{"formula": "BaLaCuBO5", "sg": "P4bm", "case": "In substituting for Cu, 1 in 4", "xc": "GGA-PBEsol", "lattice constant a [Å]": 5.624, "lattice parameter c [Å]": 7.454, "average distance from the dopant site to its 4 nearest neighbors [Å]": 2.069, "relative variation of the volume per atom [%]": 2.847}
{"formula": "rock-salt HfN", "sg": "#225", "xc": "GGA-PBE", "lattice constant a [Å]": 4.535, "density [g/cm^3]": 13.71, "average distance from each atom to its closest neighbor [Å]": 2.267, "minimum distance between any two atoms [Å]": 2.267, "expt.": "a = 4.518 Å (fcc), density = 13.94 g/cm³ (cubic, theoretical density)"}
{"formula": "SnO2", "case": "(001) film, about 8 Å thick", "xc": "GGA-PBE", "lattice constant a [Å]": 6.833, "cell length b [Å]": 6.833, "average distance from each atom to its closest neighbor [Å]": 2.025, "separation of the outermost nuclei along the surface normal [Å]": 6.683}
{"formula": "Na2TaAsO6", "sg": "#148", "xc": "GGA-PBE", "lattice constant a [Å]": 5.362, "lattice parameter c [Å]": 13.17, "density [g/cm^3]": 6.043, "average distance from each atom to its closest neighbor [Å]": 1.974, "mean bond length at the Na site for 3-fold coordination [Å]": 2.404}
{"formula": "zinc-blende ZnS", "xc": "DFT-LDA", "lattice constant a [Å]": 5.294, "expt.": "a = 5.406 Å (zincblende)"}
{"formula": "SnGe7", "sg": "Amm2", "case": "Tl substituting for Sn, 1 in 4", "xc": "r²SCAN", "lattice constant a [Å]": 4.080, "cell length b [Å]": 8.204, "lattice parameter c [Å]": 11.67, "average distance from the dopant site to its 4 nearest neighbors [Å]": 2.602, "relative variation of the volume per atom [%]": 0.277}
{"formula": "BaPtSi3", "sg": "#107", "xc": "r²SCAN", "lattice constant a [Å]": 4.428, "lattice parameter c [Å]": 10.05, "expt.": "a = 4.408, c = 10.017 Å (single crystal, single-crystal X-ray diffraction)"}
{"formula": "ordered PbHf0.5Ti0.5O3", "sg": "#99", "xc": "GGA-PBEsol", "lattice constant a [Å]": 5.631, "lattice parameter c [Å]": 4.187, "density [g/cm^3]": 9.215, "average distance from each atom to its closest neighbor [Å]": 2.045, "mean bond length at the Pb site for 8-fold coordination [Å]": 2.693}